Task: estimate the rev-vdW-DF2 result for CdZnAs2S6 (C2).
Answer: volume 22.2 Å³/atom

Task: estimate the SevenNet-0 (machine-learned potential) result for GeSn2SiO8 (No. 47).
Answer: volume 10.7 Å³/atom

Task: estimate the GGA-PBEsol result for Pb2SeTe (R-3m).
Answer: volume 30.8 Å³/atom

Task: estimate the MACE-MPA-0+D3(BJ) (machine-learned potential) result for Sb2SeTe2 (No. 160).
Answer: volume 29.5 Å³/atom
In the lab, Sb2SeTe2 (R-3m) shows a volume of 30.32 Å³/atom (302 K, diffraction).